First-principles data

[DFT-PBEsol] CrMn₂Ir [#225] (remark: doubtful): volume per atom = 12.7 Å^3/atom
[DFT-r2SCAN] KRbCd2Ir2Cl12 [C2]: volume per atom = 29.0 Å^3/atom
[SevenNet-0 (machine-learned potential)] Mg3P2 [C2/m], -0.8% biaxial strain in the (001) plane: volume per atom = 20.0 Å^3/atom; vs observed: unstrained Mg3P2 (Pn-3m): volume = 20.75 Å³/atom (diffraction)
[DFT-PBEsol] CaSn₂Te₃ [#164]: volume per atom = 31.4 Å^3/atom
[AM05] MgAg₂GeTe₄ [#121]: volume per atom = 31.5 Å^3/atom
[DFT-PBEsol] ScPdNS [#123]: volume per atom = 13.8 Å^3/atom
[DFT-r2SCAN] Cs₄Pb₄I₃Cl₉ [#6], (100) biaxial strain, ε = +1%: volume per atom = 37.7 Å^3/atom
[DFT-PBEsol] Mo2CAs [Pmm2]: volume per atom = 13.0 Å^3/atom
[DFT-r2SCAN] NiPtAu₂Ag₄ [#6]: volume per atom = 16.2 Å^3/atom
[HSE06+D3] InGa3Se4 [R3m]: volume per atom = 26.3 Å^3/atom
[DFT-PBEsol] MnPd₂In [#225], (001) biaxial strain, ε = +1%: volume per atom = 15.7 Å^3/atom
[DFT-r2SCAN] Sr₃Ta₂TiO₉ [#164], -0.8% [112̄0] uniaxial strain: volume per atom = 12.7 Å^3/atom
[SevenNet-l3i5 (machine-learned potential)] CaPd₆Bi [#38]: volume per atom = 17.6 Å^3/atom
[DFT-r2SCAN] SnPb₃ [#59]: volume per atom = 40.3 Å^3/atom
[PET-MAD-S 1.6 (machine-learned potential)] TiW₂Al₆ [#21]: volume per atom = 15.5 Å^3/atom
[GFN1-xTB (tight binding)] Ge₈SiC₇ [#156], external pressure of 0.5 GPa: volume per atom = 14.1 Å^3/atom
[PET-OMat-S (machine-learned potential)] MnGaSbS [#160] (remark: not the ground state): volume per atom = 25.8 Å^3/atom
[PET-OMat-S (machine-learned potential)] CoPt₄Ni₂Cu [#99]: volume per atom = 13.5 Å^3/atom
[DFT-PBEsol] MgZnGeSiAs4 [I-4], +2.4% uniaxial strain along [110]: volume per atom = 23.2 Å^3/atom
[DFT-HSE06] AuRhSe₂ [#194]: volume per atom = 21.9 Å^3/atom
[PET-MAD-S 1.6 (machine-learned potential)] SrCaCuP₂ [#36]: volume per atom = 22.5 Å^3/atom
[DFT-r2SCAN] Sn₅SSe₃Te [#107]: volume per atom = 28.3 Å^3/atom
[DFT-PBEsol] MoCu₃RuNi₃ [#39]: volume per atom = 11.8 Å^3/atom
[PET-MAD-S 1.6 (machine-learned potential)] LiMgIr₄Sn₄ [#25], (001) biaxial strain, ε = +0.75%: volume per atom = 18.6 Å^3/atom